When the neutral Nb_Co defect in Co3Li2NbO8 (No. 186) (28-atom cell) is calculated with DFT (PBE), the theoretical widest gap near the Fermi level is 0.475 eV and the theoretical gap between filled and empty levels is 0.072 eV. When the Ag_Zn defect (site 1 of 3) in CdMg2O6Zn3 (No. 156) (1 in 9) is calculated with PBE0, the theoretical widest gap near the Fermi level is 1.496 eV and the theoretical gap between filled and empty levels is 0.000 eV. Experiment gives undoped NbO6Pb2Sc (alloy, Pm-3m) a band gap of 3.2 eV (optical absorption edge). When the neutral V_Pb defect in NbO6Pb2Sc (No. 38) (30-atom cell) is calculated with hybrid DFT (HSE06), the theoretical widest gap near the Fermi level is 1.972 eV and the theoretical gap between filled and empty levels is 1.503 eV. When the neutral V_O defect (site 1 of 3) in Ge3O8Si (No. 71) (36-atom cell) is calculated with DFT (PBE), the theoretical widest gap near the Fermi level is 1.678 eV and the theoretical gap between filled and empty levels is 1.678 eV. Measurements on undoped BaZr0.5Sn0.5O3 (alloy, Pm-3m) find a band gap of 4.2 eV (UV-vis diffuse reflectance at room temperature). When the neutral Cu_i defect in Ba2O6SnZr (No. 87) (30-atom cell) is calculated with DFT (PBE), the theoretical widest gap near the Fermi level is 1.567 eV and the theoretical gap between filled and empty levels is 0.000 eV. Experiment gives OZn (P63mc) a band gap of 3.3 eV (298 K). We ran LDA (VWN) on rock-salt OZn and found that its theoretical widest gap near the Fermi level is 0.729 eV and its theoretical gap between filled and empty levels is 0.729 eV. In experiments on undoped MnO (Fm-3m), the band gap is 3.7 eV. We ran DFT (r2SCAN) on the neutral V_Mn defect in MnO (No. 166) (28-atom cell) (remark: doubtful) and found that its theoretical widest gap near the Fermi level is 1.477 eV. We ran DFT (PBEsol) on the neutral V_O defect (3-fold site) in MnO4Sn (No. 10) (24-atom cell) and found that its theoretical widest gap near the Fermi level is 0.206 eV and its theoretical gap between filled and empty levels is 0.206 eV. We ran DFT (PBE) on the Hg_Al defect in AlGaIn2O6 (No. 146) (1 in 4) and found that its theoretical widest gap near the Fermi level is 1.092 eV and its theoretical gap between filled and empty levels is 0.000 eV. Measurements on undoped O2Sn (tetragonal, P42/mnm) find a band gap of 3.6 eV. When the neutral Li_i defect in cassiterite (O2Sn) (24-atom cell) is calculated with DFT (LDA), the theoretical widest gap near the Fermi level is 0.748 eV and the theoretical gap between filled and empty levels is 0.000 eV. Experiment gives La2O3 (P-3m1) a band gap of 6.0 eV (approximate). When hexagonal La2O3 is calculated with hybrid DFT (HSE06), the theoretical widest gap near the Fermi level is 5.195 eV and the theoretical gap between filled and empty levels is 5.195 eV. We ran HSE06@PBE on GeO4Si (No. 65) and found that its theoretical widest gap near the Fermi level is 5.044 eV and its theoretical gap between filled and empty levels is 5.044 eV. When MgBe3O4 (Cm) is calculated with SCAN, the theoretical widest gap near the Fermi level is 6.205 eV and the theoretical gap between filled and empty levels is 6.205 eV. We ran DFT (PBEsol) on the Nb_Hf defect (6-fold site) in Hf7O16Sr2 (No. 148) (1 in 7) and found that its theoretical widest gap near the Fermi level is 3.583 eV and its theoretical gap between filled and empty levels is 0.158 eV. Experiment gives undoped SiO2 (quartz, P3121) a band gap of 9.0 eV (approximate). When B substituting for Si in α-quartz SiO2 (P3121) (16.7% B) is calculated with DFT (PBE), the theoretical widest gap near the Fermi level is 5.365 eV and the theoretical gap between filled and empty levels is 0.000 eV. When the Cd_Al defect in AlO3Sc (No. 161) (1 in 8) is calculated with DFT (LDA), the theoretical widest gap near the Fermi level is 4.204 eV and the theoretical gap between filled and empty levels is 0.000 eV. We ran hybrid DFT (HSE06) on N substituting for C in LiC (Immm) (1 in 16) and found that its theoretical widest gap near the Fermi level is 4.090 eV and its theoretical gap between filled and empty levels is 0.000 eV. We ran hybrid DFT (HSE06) on the Fe_Pt defect in half-Heusler PtSbSc (1 in 8) (remark: doubtful) and found that its theoretical widest gap near the Fermi level is 0.228 eV and its net spin moment of the cell is 2 μB. When an ultrathin sheet of CdCl2 is calculated with WC, the theoretical widest gap near the Fermi level is 4.170 eV and the theoretical gap between filled and empty levels is 4.170 eV. In experiments on undoped CdS4Sc2 (spinel, Fd-3m), the optical gap is 2.3 eV (optical absorption). When the Ca_Cd defect in CdS4Sc2 (No. 141) (1 in 4) is calculated with HSE03, the theoretical widest gap near the Fermi level is 2.148 eV and the theoretical gap between filled and empty levels is 2.148 eV. We ran HSE06@PBE on Al2SSe (No. 187) and found that its theoretical widest gap near the Fermi level is 1.906 eV and its theoretical gap between filled and empty levels is 1.906 eV. When Y3Au3Sb4 (I-43d) is calculated with HSEsol, the theoretical widest gap near the Fermi level is 1.124 eV and the theoretical gap between filled and empty levels is 1.124 eV. Experimentally, Mg0.5Zn0.5O (alloy) has a band gap of 4.5 eV (film). When the F_O defect (next to 3 Mg and 1 Zn) in MgO2Zn (No. 160) (under +3% of biaxial strain in the (0001) plane ({111} on the underlying cubic axes), 25% F) is calculated with DFT (PBE), the theoretical widest gap near the Fermi level is 0.547 eV and the theoretical gap between filled and empty levels is 0.000 eV. When AlGaInP3 (No. 5) is calculated with DFT (PBE), the theoretical widest gap near the Fermi level is 1.602 eV and the theoretical gap between filled and empty levels is 1.602 eV. We ran revPBE on AlN5Sc2Y2 (No. 8) and found that its theoretical widest gap near the Fermi level is 0.496 eV and its theoretical gap between filled and empty levels is 0.496 eV. We ran DFT (r2SCAN) on a neutral Te vacancy (site 2 of 4) in a sheet of Sb4AsTe4Br (20-atom cell) and found that its theoretical widest gap near the Fermi level is 0.236 eV and its theoretical gap between filled and empty levels is 0.000 eV. When the neutral Ge_S defect (next to 1 Ge and 2 Sn) in Ge3S2Se2Sn (No. 6) (32-atom cell) is calculated with PBE0@PBE (remark: doubtful), the theoretical widest gap near the Fermi level is 1.012 eV. When the Ge_Bi defect in rhombohedral BiFeO3 (No. 161) (1 in 6) is calculated with DFT (PBE), the theoretical widest gap near the Fermi level is 0.372 eV and the theoretical gap between filled and empty levels is 0.000 eV. When the In_Ti defect in GeMg2O6Ti (No. 146) (1 in 4) is calculated with DFT (PBEsol), the theoretical widest gap near the Fermi level is 3.157 eV and the theoretical gap between filled and empty levels is 0.000 eV. Experimentally, Al2CdSe4 (I-4) has a band gap of 3.08 eV (13 K, optical energy gap). We ran DFT (PBE) on Al2CdSe4 (No. 141) and found that its theoretical widest gap near the Fermi level is 1.500 eV and its theoretical gap between filled and empty levels is 1.500 eV. We ran revPBE+U on the Ta_W defect in MoO6W (No. 99) (1 in 4) (remark: doubtful: the cell's symmetry or starting geometry may have kept it from a lower structure) and found that its theoretical widest gap near the Fermi level is 0.753 eV and its theoretical gap between filled and empty levels is 0.000 eV. When AsGaIn2P2 (No. 44) is calculated with HSE06@PBE, the theoretical widest gap near the Fermi level is 1.429 eV and the theoretical gap between filled and empty levels is 1.429 eV.